DFT results

| Compound | Symmetry | System | Method | T_N (linear response) [K] | measured |
|---|---|---|---|---|---|
| SrLaFeO4 | I4mm | - | r2SCAN linear response, Monte Carlo | 379 | SrLaFeO4 (K2NiF4 type, I4/mmm): Néel temperature = 380 K |
| Li₂TcO₃ | C2/m | - | r2SCAN linear response, Monte Carlo | 453 | - |
| NdCrS₃ | Pnma | - | r2SCAN linear response, Monte Carlo | 124 | - |
| palladium(II) fluoride (PdF₂) | I4₁/amd | - | r2SCAN linear response, Monte Carlo | 241 | PdF2 (cubic (fluorite-type), Pa-3): Néel temperature = 190 K |
| ordered Cs₀.₅Rb₀.₅FeTe₂ | Cm | - | r2SCAN linear response, Monte Carlo | 229 | - |
| Sr2FeO3F | P4/nmm | - | r2SCAN linear response, Monte Carlo | 396 | Sr2FeO3F (K2NiF4 type): Néel temperature = 358 K |
| cobalt(II) oxide (CoO) | P4/nmm | - | r2SCAN linear response, Monte Carlo | 254 | CoO (Fm-3m): Néel temperature = 289 K (bulk) |
| SrVHO2 | P4/mmm | transition: Néel | r2SCAN linear response, Monte Carlo | 464 | Néel temperature = 378 K |
| calcium manganite (CaMnO₃) | Pm3̄m | - | r2SCAN linear response, Monte Carlo | 199 | CaMnO3 (Pnma): Néel temperature = 120 K (G-type order) |
| La₂MnN₃ | Immm | - | r2SCAN linear response, Monte Carlo | 298 | - |
| Ba2CrOsO6 | P63/mmc | - | r2SCAN linear response, Monte Carlo | 443 | - |
| LiNi₂FeO₄ | I4/mmm | transition: Néel | r2SCAN linear response, Monte Carlo | 350 | - |
| La₂Cu₂O₅ | C2/c | - | r2SCAN linear response, Monte Carlo | 280 | La2Cu2O5 (Pbam): Néel temperature = 120 K (by NMR and muon spin relaxation) |
| hexagonal nickel selenide | P6₃/mmc | - | r2SCAN linear response, Monte Carlo | 619 | - |
| perovskite KNiF3 | Pm-3m | transition: Néel | r2SCAN linear response, Monte Carlo | 294 | Néel temperature = 246 K (perovskite, single crystal) |
| Ac₂Cu₂O₅ | Pbam | - | r2SCAN linear response, Monte Carlo | 233 | - |